* β-HfNBr [R3̄m, #166]: HSE06 formation energy -1.8 eV/atom
* cubic La₄Rh₃ [I4̄3d, #220]: PBE volume 26 Å³/atom; vs observed: volume = 25.70 Å³/atom (diffraction)
* LiNiFeF6 [P42nm]: r2SCAN+U formation energy -2.7 eV/atom
* trigonal GaGeTe₂ [P3m1, #156]: HSE06 calculated band gap 0.1 eV